When rhombohedral cadmium hafnate (CdHfO3) (space group R-3, No. 148) (biaxially strained by +0.8% in the (10-10) plane) is calculated with r2SCAN, the mean atomic volume is 13.3 Å3/atom.
When tetragonal HgBeS2 (space group P-4m2, No. 115) is calculated with PET-OMAD-S (machine-learned potential), the mean atomic volume is 19.0 Å3/atom.
We ran PET-MAD-S 1.6 (machine-learned potential) on InAl (space group Pmmn) and found that its mean atomic volume is 22.5 Å3/atom.
When orthorhombic SnIn2TeO8 (space group Cmmm, No. 65) is calculated with MACE-MPA-0+D3(BJ) (machine-learned potential), the mean atomic volume is 12.7 Å3/atom.
We ran PET-OMat-S+D3(BJ) (machine-learned potential) on monoclinic ordered Ba0.5Ca0.5I0.25Br1.75 (space group Cm, No. 8) and found that its mean atomic volume is 38.3 Å3/atom.
Measurements on unstrained WIr (Pmma) find a volume of 14.78 Å³/atom (diffraction). We ran HSE06 on B19 WIr (space group Pmma) (+0.75% biaxial strain in the (100) plane) and found that its mean atomic volume is 14.9 Å3/atom.
When orthorhombic lanthanum diselenide (LaSe2) (space group Immm, No. 71) (biaxially strained by +2.25% in the (010) plane) is calculated with r2SCAN, the mean atomic volume is 30.7 Å3/atom.
We ran MACE-MPA-0 (machine-learned potential) on tetragonal Ru3Sc2Hf (space group P4/mmm, No. 123) and found that its mean atomic volume is 16.8 Å3/atom.
When RbAgBr2 (space group R-3m) is calculated with PET-OMat-S (machine-learned potential), the mean atomic volume is 32.4 Å3/atom.
We ran r2SCAN+D3(BJ) on triclinic AuZrCl6 (space group P-1, No. 2) and found that its mean atomic volume is 25.1 Å3/atom.
We ran r2SCAN on B20 PtAl (space group P213) (+0.8% biaxial strain in the (111) plane) and found that its mean atomic volume is 14.6 Å3/atom.
When rhombohedral zinc silicon nitride (ZnSiN2) (space group R-3m, No. 166) (+0.8% uniaxial deformation along [0001]) is calculated with PET-MAD-S 1.6 (machine-learned potential), the mean atomic volume is 8.5 Å3/atom.
We ran r2SCAN on monoclinic Rh3IrFe (space group Cm, No. 8) (remark: not the ground state) and found that its mean atomic volume is 13.6 Å3/atom.
We ran PBEsol on monoclinic ordered Ga0.5Al0.5P0.75Sb0.25 (space group Cm, No. 8) and found that its mean atomic volume is 22.2 Å3/atom.
We ran PBEsol on trigonal Ca2SrTe3 (space group P-3m1, No. 164) and found that its mean atomic volume is 32.8 Å3/atom.
When rhombohedral CrV3Ta2 (space group R-3m, No. 166) is calculated with MACE-MPA-0 (machine-learned potential), the mean atomic volume is 15.0 Å3/atom.
When rhombohedral Sn2Si7C (space group R3m, No. 160) (biaxially strained by -0.75% in the (0001) plane) is calculated with HSE06, the mean atomic volume is 20.3 Å3/atom.
We ran HSE06 on rhombohedral ordered In0.2Ga0.8Sb (space group R3m, No. 160) (P = 3 GPa) and found that its mean atomic volume is 28.6 Å3/atom.
We ran PET-OMAD-S (machine-learned potential) on tetragonal ZrV2Mg2 (space group I4/mmm, No. 139) (remark: not the ground state) and found that its mean atomic volume is 17.7 Å3/atom.
We ran PBEsol on Sc2AlN3 (space group I4/mmm) (+2.25% uniaxial strain along [001]) and found that its mean atomic volume is 10.5 Å3/atom.
We ran r2SCAN on rhombohedral CdHfNAs (space group R-3m, No. 166) and found that its mean atomic volume is 18.1 Å3/atom.
We ran PET-MAD-S 1.6 (machine-learned potential) on tetragonal Tl2GeS (space group I-42d, No. 122) and found that its mean atomic volume is 30.1 Å3/atom.
When monoclinic SnZrSe4 (space group P2/m, No. 10) is calculated with rVV10, the mean atomic volume is 26.8 Å3/atom.
When rhombohedral ordered Al0.5Ga0.5Sb (space group R3m, No. 160) (1:1 superlattice) is calculated with r2SCAN+D3(BJ), the mean atomic volume is 28.7 Å3/atom.
We ran PBEsol on orthorhombic GaPtYSc (space group Amm2, No. 38) and found that its mean atomic volume is 20.4 Å3/atom.
When tetragonal ordered MgS0.2Te0.8 (space group I-4m2, No. 119) is calculated with PBEsol, the mean atomic volume is 30.8 Å3/atom.
We ran PBEsol on rhombohedral CoCu3 (space group R-3m, No. 166) and found that its mean atomic volume is 11.1 Å3/atom.
We ran vdW-DF2 on tetragonal Fe2MgSiP (space group I4mm, No. 107) and found that its mean atomic volume is 14.2 Å3/atom.
We ran r2SCAN on rhombohedral copper aluminum ditelluride (CuAlTe2) (space group R3m, No. 160) (+4.5% uniaxial deformation along [1-100]) and found that its mean atomic volume is 28.0 Å3/atom.
When trigonal PdCoHf2Ge2 (space group P3m1, No. 156) is calculated with LDA, the mean atomic volume is 15.7 Å3/atom.
When rhombohedral TaSi3C4 (space group R3m, No. 160) is calculated with HSE06, the mean atomic volume is 11.3 Å3/atom.
Measurements on unstrained CeO2 (Fm-3m) find a volume of 13.20 Å³/atom (diffraction). We ran LAK on ceria (cerium dioxide) (biaxially strained by +1% in the (111) plane) and found that its mean atomic volume is 13.9 Å3/atom.